According to DFT-HSE06, monoclinic Ag₄KCsTe₂Se (C2/m) has a calculated band gap of 0.78 eV.
According to DFT-HSE06, monoclinic VScO₄ (P2₁/c) has a calculated band gap of 4.70 eV. In the lab, VScO4 (I41/amd) shows an optical gap of 3.49 eV (77 K, lowest band of the luminescence excitation spectrum).
At the DFT-HSE06 level, triclinic NaLi₄Sc₆Cr₃O₃₆C₁₀ (P1) shows a calculated band gap of 4.37 eV.
According to DFT-HSE06, triclinic Ag₃MnNO₃F₆ (P1) has a calculated band gap of 2.75 eV.